GFN1-xTB (tight binding) predicts that monoclinic SnPbGe3Si3 (Pm) has an atomic volume of 26.3 Å³/atom.

PBEsol gives orthorhombic CuAl (Pnma) an atomic volume of 13.7 Å³/atom. Experiment gives CuAl (C2/m) a volume of 14.03 Å³/atom (diffraction).

SevenNet-0 (machine-learned potential) gives orthorhombic NbRhPtZn (F222) an atomic volume of 15.4 Å³/atom.

r2SCAN gives CoIr3Sb4Te4 (R3) an atomic volume of 21.9 Å³/atom.

HSE06 gives β-Ta2N an atomic volume of 13.2 Å³/atom.

r2SCAN gives tetragonal ZnLi3 (I4/mmm) an atomic volume of 16.4 Å³/atom.

MACE-MPA-0 (machine-learned potential) predicts that Lu2Sc3In2N7 (R3m) has an atomic volume of 12.4 Å³/atom.

PET-OMat-S (machine-learned potential) predicts that HfZr5Rh4Cu2 (I4mm) (+4.5% biaxial strain in the (110) plane) has an atomic volume of 17.8 Å³/atom.

r2SCAN+D3(BJ) predicts that rhombohedral BiSbAs2 (R3m) (uniaxial strain ∥ [1-100]: +0.5%) has an atomic volume of 28.1 Å³/atom.

PBEsol predicts that triclinic WMoRuNi (P-1) has an atomic volume of 13.6 Å³/atom.

r2SCAN gives cubic K2TaRuO6 (Fm-3m) an atomic volume of 12.2 Å³/atom.

PBEsol predicts that triclinic LaSeO3F (P-1) has an atomic volume of 19.1 Å³/atom.

PET-MAD-S 1.6 (machine-learned potential) predicts that rhombohedral Ga3Al3B2As8 (R3m) has an atomic volume of 20.5 Å³/atom.

PBEsol predicts that tetragonal LaVO4 (I41/amd) has an atomic volume of 14.9 Å³/atom. Experimentally, LaVO4 (P21/c) has a volume of 13.91 Å³/atom (diffraction).

r2SCAN gives monoclinic In5P3AsSb (Cm) ((001)-plane biaxial strain: +1.5%) an atomic volume of 28.4 Å³/atom.

PBEsol gives MgInAlO4 (R3m) an atomic volume of 11.2 Å³/atom.